Calculated properties

Compound; Space group; System; Theory; Remark; Result; observed
MgHf2Ni4Al; P-3m1; (10-10) surface, 10.7 Å film; r2SCAN; -; D(E) averaged from about 0.2 eV below to about 0.2 eV above EF 0.550 states/eV per atom; -
TiSbSe4; C2/m; sheet, 2 layers; LDA; doubtful; energy of cleavage 0.25 J/m²; -
LaNiAu2; Cmcm, #63; -; rev-vdW-DF2; -; D(E) averaged from about 0.2 eV below to about 0.2 eV above EF 0.531 states/eV per atom; -
LaCuZnGa2; I-4m2, #119; neutral vacant copper site, 25-site supercell; BEEF-vdW; -; D(E) averaged from about 0.4 eV below to about 0.4 eV above EF 0.478 states/eV per atom; -
Nb4O5 (001); P42/nmc, #137; 7.2 Å thick; BLYP; -; WF 3.51 eV; -
Ga2Al3As4Sb; Imm2; (010) surface, 8.2 Å film; LDA; -; computed bandgap energy 0.79 eV; -
Ni7SiAl8; Fd-3m, #227; pair in the far arrangement; MS2; -; D(E) averaged from about 0.4 eV below to about 0.4 eV above EF 0.331 states/eV per atom; -
In2PBi; I-42d, #122; neutral vacant indium site, 32-atom supercell, referenced to the pure elements; MACE-MPA-0+D3(BJ) (machine-learned potential); -; formation energy 1.18 eV; -
Ba5Bi2O2; P4/mmm, #123; neutral vacant bismuth site (8-fold site), 36-atom supercell, referenced to the pure elements; AM05; doubtful: it includes the strain energy of another functional's geometry; formation energy 2.96 eV; -
zinc-blende boron phosphide; -; -; PET-MAD-S 1.6 (machine-learned potential); -; V/N 11.7 Å3/atom; volume 11.77 Å³/atom (diffraction)
Ti6PdIn; Pm-3, #200; gold at the palladium position, 1-in-4 replacement; LDA; -; D(E) averaged from about 0.4 eV below to about 0.4 eV above EF 1.280 states/eV per atom; -
Ti2Ag; I4/mmm, #139; silicon at the silver position, 1-in-9 replacement; BLYP; doubtful: it includes the strain energy of another functional's geometry; substitution energy -0.10 eV; -
ZnTe; R-3m; sheet, 2 layers; r2SCAN+D3(BJ); -; electron affinity 3.90 eV; ZnTe (cubic, F-43m): electron affinity 3.5 eV
Nb2Cu; -; film, in (001) orientation,, ~9 Å thick; LDA; -; WF 3.96 eV; -
InZnVF6; P312, #149; -; r2SCAN; without LO-TO splitting; highest-frequency Γ mode without LO–TO splitting 502 1/cm; -
AgCuSn (100); I4/mmm, #139; 6.2 Å thick; PBEsol; -; WF 4.43 eV; -
ordered Ag2S0.5Se0.5; P4mm, #99; zinc at the silver position, 1-in-16 replacement; r2SCAN; -; "lattice parameter a 5.795 angstrom; unit cell dimension c 4.122 angstrom; average nearest-neighbor distance at the 6-coordinate dopant site 2.682 angstrom; ΔV_atom/V_atom -2.012 %"; -
GdCu (110); Pm-3m, #221; 14.6 Å thick; HSEsol; -; computed bandgap energy 0.00 eV; -
Al2SiSe; I-42d, #122; -; SevenNet-l3i5 (machine-learned potential); -; E_f -0.23 eV atom⁻¹; -
Pd2Bi; Cmc21; (010) surface, 18.2 Å film; PBEsol; -; WF 4.41 eV; -
CuAgHfP2; Cm; -; HSE06; doubtful: it includes the strain energy of another functional's geometry; enthalpy of mixing ΔH_mix from the P-3m1 end members Cu2HfP2 and Ag2HfP2 24.51 meV per atom; -
Y3PdNiCuAl3; P3, #143; neutral nickel on the aluminum site, 27-site supercell; PBEsol; -; D(E) averaged from about 0.4 eV below to about 0.4 eV above EF 0.711 states/eV per atom; -
LiW15; Cmmm, #65; middle pair; r2SCAN+SOC; doubtful: it includes the strain energy of another functional's geometry; E_int of the pair (< 0 for attraction) 0.309 eV; -
SrVO3; P21/m, #11; bismuth at the vanadium position, 1-in-6 replacement; r2SCAN; -; "lattice parameter a 6.061 angstrom; b-axis lattice constant 3.983 angstrom; unit cell dimension c 6.882 angstrom; average nearest-neighbor distance at the 5-coordinate dopant site 2.256 angstrom; ΔV_atom/V_atom 3.054 %"; -
In5Al2P7; P1, #1; zinc at the indium position (site 2 of 5), 1-in-10 replacement; r2SCAN; -; "lattice parameter a 4.028 angstrom; b-axis lattice constant 7.036 angstrom; unit cell dimension c 12.27 angstrom; average nearest-neighbor distance at the 4-coordinate dopant site 2.383 angstrom; ΔV_atom/V_atom -1.832 %"; -
BaNi2Si (100); Pmmn, #59; 8.0 Å thick; LDA; -; WF 3.01 eV; -
9R-barium ruthenate; R-3m, #166; -; PBEsol; -; D(E) averaged from about 0.4 eV below to about 0.4 eV above EF 0.591 states/eV per atom; -
La2IrPd (010); P21/m, #11; 8.7 Å thick; N12; -; WF 2.66 eV; -
Ta5Fe (101); P4/mmm, #123; 6.0 Å thick; r2SCAN+rVV10; -; "D(E) averaged from about 0.2 eV below to about 0.2 eV above EF 0.956 states/eV per atom; spin polarisation near the Fermi level -8.05 %; largest on-site spin moment 2.292 μB"; -
Ba4Ni; Fdd2, #43; neutral vacant nickel site, 30-site supercell; PBEsol; -; D(E) averaged from about 0.4 eV below to about 0.4 eV above EF 1.077 states/eV per atom; -
ordered Ge0.9375Si0.0625; P1, #1; neutral vacant germanium site (site 11 of 15), 32-site supercell, μ_Ge at the Ge-rich limit; optB86b-vdW; doubtful: it includes the strain energy of another functional's geometry; formation energy 1.82 eV; -
FeB-type zirconium monogermanide; -; silicon at the germanium position, 1-in-16 replacement; r2SCAN+D3(BJ); doubtful: it includes the strain energy of another functional's geometry; substitution energy -0.18 eV; -